Calculated properties

BiMg4Ga7Sn4N16 (I-4, no. 82)
functional: r²SCANh
atomic volume: 13.0 Å3/atom

Ag16Hg8AuGe7S32 (P1, no. 1)
functional: DFT-r2SCAN
atomic volume: 23.1 Å3/atom

IrPS (P2_13, no. 198)
functional: DFT-r2SCAN
atomic volume: 15.2 Å3/atom

RuGa3 (P4_2/mnm, no. 136)
functional: r²SCANh
atomic volume: 17.4 Å3/atom
experiment: volume 17.56 Å³/atom (diffraction)

Ag8PbCd3Zn12Ga8S32 (P1, no. 1)
functional: HSEsol
atomic volume: 21.0 Å3/atom

MgPd (P4/mmm)
functional: DFT-r2SCAN
atomic volume: 15.7 Å3/atom
experiment: MgPd (Pm-3m): volume 15.78 Å³/atom (diffraction)

CsSbCl4 (C2/m, no. 12)
functional: vdW-DF3-opt2
atomic volume: 30.1 Å3/atom

MnPd3Pt4 (I4/mmm, no. 139)
functional: DFT-r2SCAN
atomic volume: 15.0 Å3/atom